Task: estimate the r²SCAN+D3(BJ) result for C7H5NO5 (P-1).
Answer: average volume per atom 9.6 Å³/atom
As measured, it has a volume of 10.21 Å³/atom (298 K, diffraction).

Q: What does GGA-PBEsol give for Ga2Se3 (P61)?
A: The average volume per atom is 24.6 Å³/atom.
Measurements on Ga2Se3 (Cc) find a volume of 24.56 Å³/atom (diffraction).

Q: What does SevenNet-l3i5 (machine-learned potential) give for Ni6Pd2Sn3Sb (Pmm2) (+0.5% uniaxial strain along [001])?
A: The average volume per atom is 16.4 Å³/atom.

Task: estimate the GGA-PBEsol result for ScCa3NP2 (Immm).
Answer: average volume per atom 20.2 Å³/atom

Task: estimate the r²SCAN result for Zn7PbO8 (P3m1).
Answer: average volume per atom 12.8 Å³/atom

Task: estimate the GGA-PBEsol result for MoTa2Ti (Immm).
Answer: average volume per atom 16.7 Å³/atom

Q: What does GGA-PBEsol give for ZnMg3SeS2Te (C2)?
A: The average volume per atom is 24.8 Å³/atom.

Task: estimate the GFN1-xTB (tight binding) result for Ge3C2 (I-4m2) (at 6 GPa).
Answer: average volume per atom 14.2 Å³/atom

Q: What does BEEF-vdW give for CrCoSc2O6 (R-3)?
A: The average volume per atom is 10.5 Å³/atom.

Task: estimate the r²SCAN+D3(BJ) result for C5FeO5 (C2/c) (at 4.5 GPa).
Answer: average volume per atom 12.3 Å³/atom
Experiment gives C5FeO5 (C2/c) at ambient pressure a volume of 16.01 Å³/atom (diffraction).

Task: estimate the EAM (force field) result for Mo3Ti5 (P4/mmm).
Answer: average volume per atom 16.7 Å³/atom

Task: estimate the rev-vdW-DF2 result for TaMoS4 (P-6m2) (uniaxial [0001] strain of -0.5%).
Answer: average volume per atom 18.5 Å³/atom

Q: What does GGA-PBEsol give for AlRu4Nb2Ti (R-3m) (biaxially strained by +2% in the (0001) plane)?
A: The average volume per atom is 14.9 Å³/atom.

Q: What does r²SCAN give for lithium orthoniobate (I-42m)?
A: The average volume per atom is 11.3 Å³/atom.
When Li3NbO4 (C2/m) is measured, the volume is 9.48 Å³/atom (300 K, diffraction).

Task: estimate the r²SCAN-L result for Sn2MgSrSe4 (Cmmm).
Answer: average volume per atom 26.4 Å³/atom

Q: What does r²SCAN give for VCr3MgSe8 (R3m)?
A: The average volume per atom is 21.8 Å³/atom.